DFT results

LDA run on ordered PbS0.8Se0.2 in #139 finished: unit-cell parameter a = 4.160 Å, lattice constant c = 29.39 Å, density = 8.118 g/cm3, average nearest-neighbor distance = 2.915 Å, closest atom–atom distance = 2.898 Å
rev-vdW-DF2 run on Sc4GeTe7 in P-3m1, I substituting for Te (site 4 of 4), 1 in 21 (remark: doubtful: the moment doesn't fit the electron count, so bands are partly filled on this k-mesh) finished: total spin moment ms of the cell = 0.625 μB, maximum atom-resolved spin moment = 0.061 μB
MACE-MPA-0 (machine-learned potential) run on ordered In0.4Ga0.6As in #44 finished: ΘD (elastic) = 247.9 K
SevenNet-l3i5 (machine-learned potential) run on WSiC2 in #186, neutral Si vacancy, 32-atom cell, from the pure elements finished: formation energy E_f = 4.90 eV
r2SCAN+D3(BJ) run on HfNbS4 in #164, neutral S vacancy (next to 3 Hf), 24-atom cell finished: average outward breathing displacement of the defect's nearest neighbours = -0.003 Å, largest atomic shift in the host crystal = 0.026 Å
RPBE run on ordered Ta0.25Nb0.75N in #25, neutral Nb vacancy (site 1 of 3), 32-atom cell (remark: doubtful) finished: total spin moment ms of the cell = 0.247 μB, maximum atom-resolved spin moment = 0.041 μB
GGA-PBE run on InAl2N3 (11-20) in #156, 4.9 Å film finished: E_surf = 1.66 J/m²
WC run on Be4NiSi in F-43m (remark: doubtful) finished: electronic density of states near the Fermi level (within about 0.4 eV) = 0.254 states/eV per atom
GGA-PBE run on fcc Au (110), 4.3 Å film finished: calculated bandgap = 0.00 eV [lab value: bulk Au (Fm-3m): band gap = 0 eV (a metal, no gap)]
PBE+D3(BJ) run on SbSI in #62, Te at the I position, 12.5% Te finished: total spin moment ms of the cell = 0.998 μB, maximum atom-resolved spin moment = 0.337 μB
GGA-PBE run on TiCu (11-20) in #187, 8.1 Å film finished: average nearest-neighbor distance = 2.480 Å, slab thickness d between the centres of the outermost atoms = 6.894 Å, closest atom–atom distance = 2.409 Å
GGA-PBE run on rutile HfO2 (001), 4.8 Å film finished: valence band maximum below the vacuum level = 4.76 eV
SevenNet-0+D3(BJ) (machine-learned potential) run on CdHg5Se3S3 in #6 finished: bulk modulus = 51 GPa
MACE-MPA-0 (machine-learned potential) run on ordered TaAs0.5P0.5 in #187, neutral Ta vacancy, 36-atom cell, from the pure elements finished: formation energy E_f = 2.23 eV
r²SCAN run on TaVO5 (100) in #31, 3.8 Å film finished: electron affinity χ = 4.62 eV
LDA run on Ni3Sn2Bi2 in #12 finished: electronic density of states near the Fermi level (within about 0.2 eV) = 0.458 states/eV per atom
GGA-PBEsol run on W2Mo (010) in #69, 6.7 Å film finished: work function = 4.90 eV
PBE+D3(BJ) run on Janus SnSSe, two-dimensional structure, 3 layers (remark: doubtful) finished: valence band maximum below the vacuum level = 6.34 eV
GGA-PBEsol run on hexagonal TiB2 (11-20), 6.0 Å film finished: average nearest-neighbor distance = 1.913 Å, slab thickness d between the centres of the outermost atoms = 4.548 Å, closest atom–atom distance = 1.699 Å
LAK run on ordered Ge0.5Si2.5N4 in #82, C at the N position (next to 1 Ge and 2 Si), 1 in 16 (remark: doubtful: it includes the strain energy of another functional's geometry) finished: substitution energy E_sub = 2.99 eV
optB88-vdW run on ordered GaSb0.4P0.4As0.2 in #1 (remark: doubtful: the gap is so narrow that the bands may be crossed or inverted) finished: calculated bandgap = 0.12 eV
SevenNet-l3i5 (machine-learned potential) run on delafossite LaCuO2 (11-20), 9.5 Å film finished: E_surf = 0.71 J/m²
GGA-PBEsol run on HfNbC2 (11-20) in #187, 8.0 Å film finished: E_surf = 3.67 J/m²
vdW-DF-cx run on ordered Ti0.5Zr0.5O2 in #113 finished: calculated bandgap = 2.23 eV [lab value: Ti0.5Zr0.5O2 (alloy, Pbcn): band gap = 3.65 eV (diffuse reflectance at room temperature)]